Computed values

Sc2TiN3 (Immm) / HSE06 hybrid DFT / theoretical band gap: 0.0 eV
Ba2In2O5 (Ima2), +1.2% uniaxial strain along [100] / GGA-PBEsol / theoretical smallest direct gap: 0.940 eV [measured: Ba2In2O5 (Ima2): optical gap = 2.94 eV (at an unstated temperature, by diffuse reflectance spectroscopy, on a polycrystal)]